Calculated properties

[r2SCAN] YGe4 (Cmmm): ratio of the second-greatest to the greatest of the three principal plasma energies = 0.97, share of sunlight that a flat surface absorbs = 27 %, transmittance of daylight through a film 10 nm thick = 20 %, plasmonic quality −ε1/ε2 at 633 nm = 0.75, reflectance at 633 nm = 73 %, contrast of the reflectance between polarisations at 633 nm = 24 points
[r²SCAN+U] TiTaVO₆ (Pc): free path beyond which half of the heat is carried at 300 K by the Boltzmann equation in r2SCAN+U = 54.0 nm, share of the heat-carrying phonons' scattering that is by four-phonon collisions at 300 K by the Boltzmann equation in r2SCAN+U = 4.7 %
[r²SCANh] Zn₂TeS (Pna2₁): computed band gap = 2.8 eV; vs observed: ZnS0.5Te0.5 (alloy): band gap = 2.36 eV
[r2SCAN] CaMnB4 (Cmmm), (110) surface: work function = 3.9 eV
[vdW-DF-cx] marcasite-type CuSe₂: formation energy = -0.1 eV/atom; vs observed: formation enthalpy = -43.1 kJ/mol (at 298 K, by calorimetry)
[r²SCAN+rVV10] Er₅Ga₃ (P6₃/mcm): highest plasma frequency = 2.13 eV, ratio of the highest to the middle plasma frequency = 1.4
[r²SCAN+U+rVV10] 2H-BaNiO₃: density = 6.23 g/cm³, energy above competing phases = -72 meV/atom
[r²SCAN+U] O3-LiCoO₂, temperature: 300: lattice thermal conductivity in its best direction at 300 K by the Boltzmann equation in r2SCAN+U = 41.10 W/(m K), mean lattice thermal conductivity with one isotope of each element at 300 K by the Boltzmann equation in r2SCAN+U = 30.64 W/(m K), share of the heat-carrying phonons' scattering that is by four-phonon collisions at 300 K by the Boltzmann equation in r2SCAN+U = 15.0 %, free path beyond which half of the heat is carried at 300 K by the Boltzmann equation in r2SCAN+U = 28.9 nm, lattice thermal conductivity along a at 300 K by the Boltzmann equation in r2SCAN+U = 41.10 W/(m K), lattice thermal conductivity along b at 300 K by the Boltzmann equation in r2SCAN+U = 41.10 W/(m K); vs observed: thermal conductivity = 4 W/(m K) (polycrystal, 280 K, steady-state)
[G0W0@r²SCAN] MoO₃ (P4mm), gap: G0W0: computed least direct gap by G0W0, before the exciton = 1.87 eV
[PBEsol] NdCrB4 (Pbam) (remark: 4f moments left out): largest atomic moment = 0.84 μB, magnetisation = 0.00 T, size of the spin polarisation at Fermi level = 0.00 %, lead of parallel spins over the best other order = -26 meV per magnetic atom
[r2SCAN] Co₁₇Al₁₅ (Fm3̄m): density = 6.43 g/cm³, energy above competing phases = 21 meV/atom, cohesive energy = 4.68 eV/atom, states at Fermi level = 0.26 per eV per atom
[r2SCAN] Cs6O (Fd-3m) (remark: the magnetic order is undecided): largest atomic moment = 0.05 μB, magnetisation = 0.01 T, size of the spin polarisation at Fermi level = 21 %
[r2SCAN] Ta₃V₃C (P4/mmm): shear modulus = 49 GPa, Young's modulus = 135 GPa
[r²SCAN+rVV10] ScSbTe3 (C2/c), (110) surface: surface energy = 0.4 J/m2
[r²SCAN+rVV10] Ge₄Te₃S (R3̄m): net magnetic moment = 0.0 μB/atom
[r²SCAN+rVV10] Mg₂Sb₂Te₅ (P3̄m1): density = 5.70 g/cm³, energy above competing phases = 23 meV/atom, cohesive energy = 2.90 eV/atom
[r²SCAN+rVV10] InSnSiAs (R3m), (112̄6) surface plane: surface energy = 0.9 J/m2
[r2SCAN] Zr2Ge (I4/mcm): formation energy = -0.8 eV/atom
[r²SCAN+rVV10] Pb₅Bi₃ (Cmmm): density = 11.18 g/cm³, energy above competing phases = 52 meV/atom, cohesive energy = 2.84 eV/atom, states at Fermi level = 0.52 per eV per atom
[r²SCAN+rVV10] Cs₂SnSiTe₄ (P2₁/c), temperature: 300: lattice thermal conductivity along c at 300 K by the Boltzmann equation in r2SCAN = 0.23 W/(m K)
[Meep, on r²SCAN+rVV10 with the gap of HSE06] Zn₂TiSnN₄ (Pmn2₁): wire-grid extinction ratio at 193 nm = 30.0 dB, wire-grid transmittance at 193 nm = 27 %
[r2SCAN] Cs₂Au₃ (R3̄m): width of the hyperbolic range of photon energy = 0.00 eV, chroma C* = 4, lightness L* = 65, redness a* = -2, yellowness b* = 3, least plasma energy over polarisations = 1.74 eV
[r²SCAN, from the elastic constants] In₄Se₃ (Pnnm): longitudinal sound speed of a polycrystal = 2.93 km/s, shear sound speed of a polycrystal = 1.68 km/s, Debye temperature from the elastic constants = 180 K; vs observed: longitudinal speed of sound = 3.15 km/s (polycrystal, ultrasonic measurement), transverse speed of sound = 1.81 km/s (polycrystal, ultrasonic measurement), Debye temperature = 198 K (from elastic constants, ultrasonic pulse-echo)
[PBEsol] SiO2 (P-4): formation energy = -2.8 eV/atom; vs observed: SiO2 (cristobalite): formation enthalpy = -909.5 kJ/mol (298 K)
[r2SCAN] SnMoO4 (Pnna): bulk modulus = 66 GPa
[HSE06] Li₂Ge₂TeSe₂ (R3̄m): computed least direct gap = 1.52 eV, computed band gap with spin-orbit coupling = 1.42 eV
[r2SCAN] Y₃GeSe₂ (Immm): resistivity at 300 K of a square wire 8 nm wide in r2SCAN, with any correction for spin-orbit coupling = 33.0 μΩ cm, Drude lifetime of the electrons at 300 K in r2SCAN, with any correction for spin-orbit coupling = 15.0 fs, phonon-limited resistivity at 77 K by Ziman's formula in r2SCAN, with any correction for spin-orbit coupling = 3.00 μΩ cm, plasma energy in r2SCAN, with any correction for spin-orbit coupling = 4.04 eV, rise of the phonon-limited resistivity with temperature at 300 K in r2SCAN, with any correction for spin-orbit coupling = 0.362 % per K, ratio of the highest to the lowest resistivity by direction = 1.23
[r2SCAN] TlCuZrSe₃ (Cmcm): formation energy = -1.0 eV/atom
[HSE06] CsIn(TeO₃)BrCl (P1̄): computed band gap = 4.4 eV
[r²SCAN with independent particles and HSE06's gap, at 589 nm] (As₂)(S₆)₂(As₄O₆)₂ (R3̄m), gap: HSE06, wavelength: 589, thickness: 500: refractive index at 589 nm, if that lies below the direct gap = 2.19, birefringence at 589 nm, if that lies below the direct gap = 0.009
[PBEsol] In₂S (P3̄m1): bulk modulus = 24 GPa
[r2SCAN] MgHgZn₂S₄ (I4̄2m): lattice thermal conductivity along a at 300 K by the Boltzmann equation in r2SCAN = 3.96 W/(m K), lattice thermal conductivity along b at 300 K by the Boltzmann equation in r2SCAN = 3.96 W/(m K), lattice thermal conductivity along c at 300 K by the Boltzmann equation in r2SCAN = 2.69 W/(m K), free path beyond which half of the heat is carried at 300 K by the Boltzmann equation in r2SCAN = 65.3 nm, mean lattice thermal conductivity with one isotope of each element at 300 K by the Boltzmann equation in r2SCAN = 3.61 W/(m K), share of the heat-carrying phonons' scattering that is by four-phonon collisions at 300 K by the Boltzmann equation in r2SCAN = 26.1 %